Calculated properties

cubic perovskite BaTiO3, -2% biaxial strain parallel to (001)
functional: B3LYP
theoretical band gap: 3.31 eV
experiment: unstrained BaTiO3 (Pm-3m): band gap 3.41 eV (thermal gap from high-temperature equilibrium conductivity (above 600 C), conductivity minimum vs PO2)

ZrSiO4 (space group P4/nbm), +4.5% shear, axes [100] and [001]
functional: HSE06@PBE
theoretical band gap: 5.48 eV
experiment: unstrained ZrSiO4 (body-centred tetragonal, I41/amd): band gap 6.5 eV (approximate)

yttrium aluminum nitride (YAl3N4) (space group Pmmm)
functional: PBE
theoretical band gap: 1.66 eV

PbFCl-type CaFBr (space group P4/nmm)
functional: HSE06
theoretical band gap: 6.62 eV

half-Heusler YPtBi, -4.5% biaxial strain parallel to (111)
functional: revPBE
theoretical band gap: 0.00 eV

titanium tantalum aluminum carbide (TiTa7Al2C6) (space group P3m1), -1.5% biaxial strain parallel to (0001)
functional: AM05
theoretical band gap: 0.00 eV

scandium tantalum chloride (ScTaCl8) (space group P2), +2% equibiaxial strain in (001), other strain components zero
functional: PBE+D3(BJ)
theoretical band gap: 2.07 eV

Si2C (space group P3m1), under 6 GPa
functional: LDA
theoretical band gap: 0.00 eV

Pb2TiSnO6 (space group Pmm2), +1% biaxial strain in the (001) plane
functional: PBE
theoretical band gap: 1.88 eV

indium aluminum nitride (InAlN2) (space group P3m1)
functional: GW (G₀W₀@PBE)
theoretical band gap: 1.75 eV
experiment: Al0.5In0.5N (alloy, wurtzite, P63mc): optical gap 2.56 eV (film, sputtered on sapphire, degenerate n-type 10^20-10^21 cm-3, Burstein-Moss shifted)

Ge4S2SeTe (space group Cm), -1.5% uniaxial strain along [001]
functional: HSE06@PBE
theoretical band gap: 0.55 eV

gallium aluminum oxide (GaAlO3) (space group R3c)
functional: HSE06@PBE
theoretical band gap: 5.68 eV
experiment: GaAlO3 (alloy, R-3c): band gap 6.45 eV (film, XPS energy-loss onset)

barium strontium titanium oxide (BaSrTi2O6) (space group Cm), -2% biaxial strain parallel to (001)
functional: HSE06
theoretical band gap: 3.42 eV
experiment: Ba0.5Sr0.5TiO3 (alloy, Pm-3m): optical gap 3.05 eV (film, spin-coated at 5500 rpm on Si(100), annealed 850 C, reflectance Tauc plot)

Bi3InS3Se3 (space group R3m), -1% biaxial strain in the (001) plane
functional: PBE0
theoretical band gap: 1.65 eV

WMoS2Te2 (space group P3m1), -3% biaxial strain in the (0001) plane, other dimensions held
functional: PBE+D3(BJ)
theoretical band gap: 0.00 eV

magnesium zinc oxide (MgZnO2) (space group Cm), +2.4% strain along [010], no Poisson relaxation
functional: HSE06@PBE
theoretical band gap: 3.59 eV
experiment: Mg0.5Zn0.5O (alloy): band gap 4.5 eV (film, metastable solid solution)